Q: What does DFT (r2SCAN) give for CaLaLiIn (P42/mmc)?
A: The volume is 29.9 Å³ per atom.

Measurements on unstrained C3H9ClSi (P21/m) find a volume of 11.72 Å³/atom (157 K, diffraction).
Q: What does rVV10 give for C$_3$H$_9$ClSi (No. 11) (+2% biaxial strain in the (100) plane)?
A: The volume is 11.0 Å³ per atom.

Q: What does DFT (r2SCAN) give for D022 vanadium trialuminide (-1% biaxial strain in the (110) plane)?
A: The volume is 14.2 Å³ per atom.

Task: estimate the DFT-PBEsol result for Cu2SrSe2 (P-3m1).
Answer: volume 20.4 Å³ per atom

Task: estimate the PET-OMat-S+D3(BJ) (machine-learned potential) result for InGa7Te2Se6 (P3m1).
Answer: volume 26.4 Å³ per atom

Task: estimate the MACE-MPA-0 (machine-learned potential) result for Nb$_2$Ru$_3$Co (No. 166).
Answer: volume 14.8 Å³ per atom

Task: estimate the r2SCAN+rVV10 result for Co$_6$NiTa$_2$V$_2$ (No. 156) (-1.5% biaxial strain in the (0001) plane).
Answer: volume 11.9 Å³ per atom

Q: What does DFT (r2SCAN) give for LiYbAu$_2$P$_2$ (No. 164)?
A: The volume is 18.5 Å³ per atom.